DFT results

Formula & Space group & Theory & Average volume per atom [Å3/atom] & experimental value \\
\hline
Cr3H9S2O15 & P1 & r²SCAN+U+rVV10 & 8.7 & - \\
GaNb2Te4 & P21/c & r²SCAN+rVV10 & 26.4 & - \\
NaPr₄N₂I₇ & Pna2₁, no. 33 & r²SCAN+rVV10 & 32.9 & - \\
Y₄InN₃ & P6₃/mmc, no. 194 & r2SCAN & 17.9 & - \\
UPdSb & P63/mmc & r2SCAN & 23.7 & - \\
Sr4ZnIr3O12 & P-1 & r2SCAN & 12.3 & - \\
Ca₄As₃ & I4̄3d, no. 220 & r²SCAN+rVV10 & 25.0 & Ca4As3 (Pbam): volume = 25.64 Å³/atom (150 K, diffraction) \\
Lu₂GeI₂ & R3̄m, no. 166 & r²SCAN+rVV10 & 30.6 & - \\
UPuO₄ & R3̄m, no. 166 & r²SCAN+U & 13.4 & - \\
AuIn₂Te & Pmn2₁, no. 31 & r²SCAN+rVV10 & 27.2 & - \\
SrGa₃Al₉O₁₉ & P6₃/mmc, no. 194 & r2SCAN & 9.5 & - \\
Sr(NH3)2Cl2 & C2/m & r²SCAN+rVV10 & 15.2 & - \\
Er₂Ni₁₂P₇ & P6̄, no. 174 & r2SCAN & 12.1 & - \\
Sr₂CaPd₂Pt₇ & R3̄m, no. 166 & r2SCAN & 19.0 & - \\
RhCu₈Zn₆ & R3̄, no. 148 & r2SCAN & 12.9 & - \\
Fe3Co & C2/m & r2SCAN & 11.5 & - \\
Y3Pd2 & P4/mbm & r2SCAN & 24.1 & - \\
Ag₃Br₂Cl & P3m1, no. 156 & r²SCAN+rVV10 & 28.4 & - \\
silver fluoride & P2₁/m, no. 11 & r2SCAN & 14.3 & AgF (Fm-3m): volume = 14.89 Å³/atom (diffraction) \\
Pd2Pt9Ag & P4/mmm & r2SCAN & 15.3 & - \\
K₅Tl(CO₃)Se₃ & P1̄, no. 2 & r2SCAN & 24.1 & volume = 23.50 Å³/atom (100 K, diffraction) \\
Y2IrPd3Ga4 & P-4m2 & r2SCAN & 18.1 & - \\
C₁₀H₁₄Cl₆S₂Sb₂ & P2₁/c, no. 14 & r²SCAN+rVV10 & 14.0 & - \\
K2UTiO6 & Fm-3m & r2SCAN & 13.4 & - \\